First-principles data

WSi₅C₆ in P3m1, no. 156 / DFT (PBEsol) / density of states within about 0.4 eV of the Fermi level: 0.181 states/eV per atom / shear modulus (Hill average): 153.6 GPa / Young's modulus (Hill average): 376.2 GPa / elastic constant C11: 468.3 GPa / elastic constant C12: 125.3 GPa / elastic constant C13: 85.11 GPa
ordered CaCd₀.₅Zn₀.₅TeSe in Pmm2, no. 25 / r²SCAN+SOC (remark: doubtful) / hole mass (harmonic mean over directions): 1.241 m_e
TaRhCo in P6₃/mmc, no. 194, +3% (0001) biaxial strain / MACE-MPA-0 (machine-learned potential) / lowest optical phonon at the zone centre (negative if imaginary): 60.71 cm⁻¹
MgAg₂GeS₄ in P4̄2m, no. 111 / DFT (PBEsol) / mean electron effective mass: 0.30 electron masses
BaZnGe in P63/mmc, +2.4% biaxial strain in the (0001) plane / HSE06 hybrid DFT / volume: 28.9 Å³ per atom [observed: unstrained BaZnGe (P63/mmc): volume 27.68 Å³/atom (diffraction)]
ordered Ba₀.₆Sr₀.₂Ca₀.₂O in Cm, no. 8 / HSE06 hybrid DFT (remark: doubtful: the cell and its end members may not have kept one structure) / energy of mixing from Sr4CaO5 and Ba4CaO5 in the I4/m structure: 14.84 meV/atom
SrCuAgGeS₃Se in P1, no. 1 / DFT (PBEsol) / density: 4.964 g/cm³ / mean distance to the nearest neighbour: 2.385 Å / lattice constant a: 6.046 Å / lattice constant b: 6.067 Å / lattice constant c: 6.072 Å / mean distance from Ag to its 5 nearest neighbours: 2.728 Å
CsBiS2 in R3m / HSE06 hybrid DFT / calculated smallest direct gap: 2.295 eV [observed: CsBiS2 (β, CsSbS2 type, P21/c): band gap 1.43 eV]
HfAsBi in P4/nmm, no. 129 / r2SCAN meta-GGA / volume: 23.9 Å³ per atom
bismuth selenoiodide in P2₁/m, no. 11 / rVV10 / volume: 36.2 Å³ per atom [observed: BiSeI (Pnma): volume 32.34 Å³/atom (293 K, diffraction)]
Mn2InSn in P4/mmm / r2SCAN meta-GGA (remark: not the ground state; doubtful) / formation energy: 0.07 eV per atom
MgTe in Fm-3m / r2SCAN meta-GGA / volume: 26.3 Å³ per atom [observed: MgTe (P63mc): volume 33.00 Å³/atom (diffraction)]
SnPt₂Se₆ in P3̄m1, no. 164, +0.5% (0001) biaxial strain / r²SCAN+D3(BJ) (remark: without LO-TO splitting) / highest zone-center phonon frequency: 259 cm⁻¹
BaZrAsPO₈ in Cm, no. 8 / DFT (PBEsol) / lowest optical phonon at the zone centre (negative if imaginary): -26.02 cm⁻¹ / mean electronic relative permittivity: 3.234 / long-wavelength refractive index (mean over directions): 1.798
LaY3Ag4Te8 in P1 / MACE-MPA-0+D3(BJ) (machine-learned potential) / volume: 29.1 Å³ per atom
bismuth sulfobromide in P2₁/m, no. 11, -1.6% (100) biaxial strain / HSE06+D3 / calculated smallest direct gap: 2.661 eV / energy relative to the unstrained cell: 2.083 meV/atom / mean in-plane stress, positive in tension: -0.627 GPa [observed: BiSBr (Pnma): smallest direct gap 2.25 eV (nanostructure, optical absorption)]